DFT results

SevenNet-l3i5 (machine-learned potential) run on tetragonal rutile stannic oxide, ε_biax = +2% in the (001) plane, all other strains zero (remark: without LO-TO splitting) finished: ω_max(Γ) = 678 cm-1 [lab value: unstrained SnO2 (rutile, P42/mnm): highest zone-centre phonon = 779.5 cm⁻¹ (powder, 80 K, Raman spectroscopy)]
MACE-MPA-0 (machine-learned potential) run on K2MgSiO4 (F-43m) (remark: without LO-TO splitting) finished: ω_max(Γ) = 947 cm-1